ThNi2P2 in P4/nmm, (100) surface, 4.1 Å film | PBEsol | surface energy: 1.4 J/m²
Ba2Zr6BCl17 in No. 87, S_Cl defect (site 4 of 4), 1 in 17 | PBE (remark: doubtful: it includes the strain energy of another functional's geometry) | substitution energy E_sub: 1.9 eV
MgCuAl2 in Cmcm, neutral Al vacancy, 32-atom cell, from the pure elements | PET-OMAD-S (machine-learned potential) | ΔE_f: 1.4 eV
2H-AlP, neutral F_i defect, 36-atom cell, Al-rich | PBEsol+D3(BJ) (remark: doubtful: it includes the strain energy of another functional's geometry) | ΔE_f: -2.1 eV
(0 1 0) Pb2SnS2Se surface in No. 8, 6.4 Å film | PBE | ionization energy: 4.5 eV
LuScO3 in No. 156, Al_Sc defect, 1 in 6 | LDA | substitution energy E_sub: 2.0 eV
(10-10) wurtzite AlAs surface in No. 186, 6.9 Å film | r2SCAN+D4 | theoretical direct band gap: 2.119 eV; vs experiment: bulk AlAs (zincblende, F-43m): smallest direct gap = 3.14 eV (300 K, transmission)
(11-20) Y2C electride surface in No. 166, 7.2 Å film | PBE | vacuum work function: 2.8 eV; vs experiment: Y2C (R-3m): work function = 2.9 eV (polycrystal, photoelectron spectroscopy)
(11-20) Pb5S3Se2 surface in No. 166, 4.2 Å film | PET-OMat-S (machine-learned potential) | surface energy: 0.2 J/m²
NbMnGe4 in No. 12 | MACE-MPA-0 (machine-learned potential) | Voigt–Reuss–Hill shear modulus: 58.36 GPa | aggregate Young's modulus Y (VRH): 144.4 GPa
Ge2SiC in No. 115, neutral Ge_Si defect, 32-atom cell, from the pure elements | PET-MAD-S 1.6 (machine-learned potential) | ΔE_f: 0.1 eV
ε-In2S3 | GLLB-SC | theoretical energy band gap: 1.7 eV; vs experiment: In2S3 (I41/amd): band gap = 2.1 eV